Y2Hf2O5Se2 (space group I4/mmm); an independent-particle absorption spectrum (r²SCAN, shifted to HSE06's gap); computed absorption onset offset E_onset − Eg: 0.03 eV; 589 nm birefringence: 0.015; optical constant n at 589 nm: 2.38
LaMnPN (space group P4/nmm, no. 129); DFT-r2SCAN; middle principal plasma frequency normalised by the highest: 1; integrated solar absorptance A_sol of an optically flat surface: 61 %; visible light transmission (VLT) at 10 nm film thickness: 38 %; localized surface plasmon resonance quality factor −ε1/ε2 at 633 nm: 0.00; reflectivity at 633 nm: 38 %; polarised reflectance contrast ΔR at 633 nm: 4 points
MgNiGe2O6 (space group R3); r²SCAN+U; frequency of the softest optical mode at the Brillouin-zone center: 193 cm-1
Ag2ZnBr2Cl2 (space group Pmn2_1, no. 31); DD-r²SCANH with spin-orbit coupling; computed Eg: 4.71 eV
Gd4Mo4O11 (space group Pbam); Boltzmann equation in r²SCAN; fractional contribution of intermode tunnelling to κph at T = 300 K from the phonon Boltzmann equation in r2SCAN: 6.49 %; r2SCAN average phonon linewidth-to-frequency ratio at 300 K: 0.9 %
KCuZrTe3 (space group P21/m), temperature: 300; DFT-HSE06; maximum directional lattice thermal conductivity κ_lat at T = 300 K (BTE with HSE06 force constants): 1.72 W m-1 K-1; HSE06-BTE average κ_lat at 300 K with no isotope scattering: 0.97 W m-1 K-1; four-phonon scattering fraction for heat-carrying phonons at 300 K (BTE, HSE06): 15.3 %; phonon mean free path at which the normalized cumulative κL reaches 0.5 (BTE with HSE06, T = 300 K): 10.8 nm; 300 K lattice thermal conductivity (LTC) along a from the Peierls–Boltzmann equation using HSE06: 0.42 W m-1 K-1; phononic thermal conductivity κph parallel to the crystallographic b axis at 300 K from the BTE at the HSE06 level: 1.72 W m-1 K-1
Th4CN3 (space group I4/mmm, no. 139); DFT-r2SCAN; average volume per atom: 17.8 Å³ per atom
CuMg2GaS4 (space group I-42m, no. 121); Boltzmann equation in r²SCAN; fractional contribution of intermode tunnelling to κph at T = 300 K from the phonon Boltzmann equation in r2SCAN: 2.74 %; ratio of largest to smallest principal lattice thermal conductivity at 300 K from the phonon Boltzmann equation at the r²SCAN level: 1.16; lowest directional κL at 300 K (r2SCAN, phonon BTE): 5.86 W m-1 K-1; mean phonon Γ/ω at 300 K (r2SCAN BTE): 2.31 %; directionally averaged lattice contribution to the thermal conductivity at 300 K (DFT, r2SCAN): 6.48 W m-1 K-1
MgS (space group F-43m, no. 216); DD-RSH-CAM; computed Eg: 5.63 eV
BaZn(BO3)F (space group P-6, no. 174); DFT-HSE06; computed Eg: 5.53 eV [experimental value: optical gap 5.56 eV (UV cut-off)]
NaTlNiF6 (space group P-31c, no. 163); r²SCAN+U; average volume per atom: 13.8 Å³ per atom
(201) CaSnI4 surface (space group C2/m, no. 12); DFT-r2SCAN; surface energy γ: 0.09 J/m^2
Si; DD-RSH-CAM; computed DD-RSH-CAM direct–fundamental gap difference Eg,dir − Eg: 2.17 eV
(131) SmNbB4 surface (space group Cmmm, no. 65); DFT-r2SCAN; workfunction: 3.73 eV
TaV4H4 (space group I4/m, no. 87); r²SCAN+rVV10; shear modulus: 67 GPa; E-modulus: 181 GPa
RbSm3F10 (space group Fm-3m); DFT-HSE06 (remark: 4f levels left out); computed Eg: 9.00 eV
BiScSe3 (space group P2_1/m, no. 11); r²SCAN+rVV10; computed Eg (direct): 1.44 eV
Cd(OH)2 (space group P-3m1, no. 164); r²SCAN+D4; K0: 53 GPa [experimental value: bulk modulus 37.6 GPa (powder, 300 K, X-ray diffraction in a diamond anvil cell)]
(001) Cu2HgSiS4 surface (space group I-42m, no. 121); DFT-r2SCAN; surface energy γ: 0.37 J/m^2
Zr3V3N (space group Fd-3m, no. 227); DFT-r2SCAN; width of the hyperbolic energy window: 0.00 eV; chroma in the L*a*b* color space: 2; lightness L*: 80; a* value: 1; CIE b*: 2; minimum plasma energy over polarizations: 1.38 eV
SbPOF8 (space group P2_1/c, no. 14); BSE on r²SCAN; phosphorus K-edge XANES linear dichroic signal: 1.08 Mb; Bethe-Salpeter exciton binding energy Eb of the first P 1s absorption peak: 2.3 eV
CdTe; B3LYP; net spin moment: 0.00 μ_B/atom
ordered Hf0.25Zr0.75N (space group P-6m2, no. 187); DFT-r2SCAN; K0: 264 GPa
chalcopyrite ZnGeSb2 (space group I-42d, no. 122); DFT-PBEsol; K0: 52 GPa
Y2CTe (space group R-3m, no. 166); DFT-HSE06; average volume per atom: 22.2 Å³ per atom
Cu6ZnFe2Sn3S12 (space group I-4, no. 82); DFT-r2SCAN; net spin moment: 0.00 μ_B/atom
(20-21) LaMn2Ni3 surface (space group P6/mmm, no. 191); DFT-r2SCAN; surface energy γ: 1.62 J/m^2
CsInO2 (space group P6_3/mmc, no. 194); DFT-r2SCAN; theoretical density: 6.85 g/cm³; E_compound − E_competing phases: 43 meV/atom; cohesive energy (E_coh): 3.83 eV atom⁻¹
NiAsO3 (space group P1, no. 1); Boltzmann equation in r²SCAN+U (remark: without scattering by spins); κ_lat anisotropy ratio (max/min) at 300 K from BTE calculations using r2SCAN with a Hubbard U correction: 2.26; smallest principal value of the lattice thermal conductivity tensor at 300 K from the Boltzmann transport equation with r²SCAN+U: 4.02 W m-1 K-1; r2SCAN+U BTE lattice thermal conductivity κ_lat at 300 K, averaged over x, y and z: 6.56 W m-1 K-1
CoPd (space group Cmcm, no. 63); DFT-r2SCAN; max. atomic moment: 2.20 Bohr magnetons; saturation magnetization: 1.06 T; absolute spin polarisation at the Fermi level: 60 %; E(lowest non-FM order) − E(FM): 57 meV per magnetic atom [experimental value: CoPd (phase not stated): saturation moment per atom 1.16 μB; CoPd (phase not stated): ordered moment 2 μB (for Co, neutron diffraction)]
ZrMoSi (space group Pnma, no. 62); DFT-r2SCAN; shear modulus: 107 GPa; E-modulus: 270 GPa
SmFe4Al8 (space group I4/mmm, no. 139); DFT-r2SCAN; theoretical density: 5.10 g/cm³; E_compound − E_competing phases: -26 meV/atom; DOS(EF): 0.51 per eV per atom